Calculated properties

When monoclinic HfO₂ (shear strain of +1.5% between the [100] and [010] directions) is calculated with r2SCAN+SOC, the calculated direct gap E_g,dir is 4.660 eV. When unstrained HfO2 (monoclinic, P21/c) is measured, the smallest direct gap is 5.61 eV (powder, 300 K, diffuse reflectance).